First-principles data

| crystal | space group | system | functional | remark | cell volume per atom [Å^3/atom] | experiment |
|---|---|---|---|---|---|---|
| BeZnTe2 | No. 33 | - | DFT (r2SCAN) | - | 25 | - |
| LiNi2 | No. 74 | - | HSE12s | doubtful | 13 | - |
| C8H6N2O2S4 | No. 2 | - | r²SCAN+D4 | - | 12 | volume 12.81 Å³/atom (298 K, diffraction) |
| C6H10N4O | No. 2 | P = 1 GPa | PET-OMAD-S+D3(BJ) (machine-learned potential) | - | 8 | C6H10N4O (P-1) at ambient pressure: volume 10.34 Å³/atom (123 K, diffraction) |
| CoNi2Ga | No. 123 | under biaxial strain of -1% in the (001) plane | DFT (r2SCAN) | - | 11 | - |
| Ag5Li3 | No. 123 | P = 9 GPa | DFT-PBEsol | - | 15 | - |
| NaCu2VTe4 | No. 111 | - | MACE-MPA-0 (machine-learned potential) | - | 34 | - |
| In5GaAl2Sb8 | No. 8 | - | PET-OMat-S (machine-learned potential) | doubtful: it relaxed to a cell whose proportions differ from the given one's by over 8% | 27 | - |
| ZrCoCu4 | No. 216 | - | DFT (r2SCAN) | doubtful | 13 | - |
| Ni3Cu | No. 139 | - | MACE-MPA-0 (machine-learned potential) | - | 11 | - |
| half-Heusler YNiSb | - | - | SCAN | - | 21 | volume 20.96 Å³/atom (diffraction) |
| MgSn2Sb2 | No. 166 | - | PET-MAD-S 1.6 (machine-learned potential) | - | 29 | - |
| InGaAl4Sb4P2 | No. 8 | - | DFT-PBEsol | - | 27 | - |
| CsKP3 | No. 69 | - | PET-MAD-S 1.6 (machine-learned potential) | - | 33 | - |
| SnHg2STe2 | No. 44 | - | PET-MAD-S 1.6 (machine-learned potential) | - | 27 | - |
| Ca3PClBr2 | No. 123 | - | DFT-PBEsol | - | 27 | - |
| Mg2HgMnTe4 | No. 156 | - | hybrid DFT (HSE06) | not the ground state | 34 | - |
| TaNb2MoCo8 | No. 156 | P = 5 GPa | PET-OMat-S (machine-learned potential) | - | 12 | - |
| CoNi3PbGe | P3m1 | - | DFT-PBEsol | - | 13 | - |
| GaSiSbN4 | No. 146 | - | DFT (LDA) | - | 17 | - |
| Ag3InSn3Bi | Pmm2 | at 4.5 GPa | MACE-MPA-0 (machine-learned potential) | - | 23 | - |
| Cu2In2SnSb | R3m | - | r²SCAN+rVV10 | - | 21 | - |
| Sr7Bi3O2 | No. 139 | - | DFT-PBEsol | - | 29 | - |
| Y2NiPtGa4Al8 | No. 139 | - | DFT-PBEsol | - | 17 | - |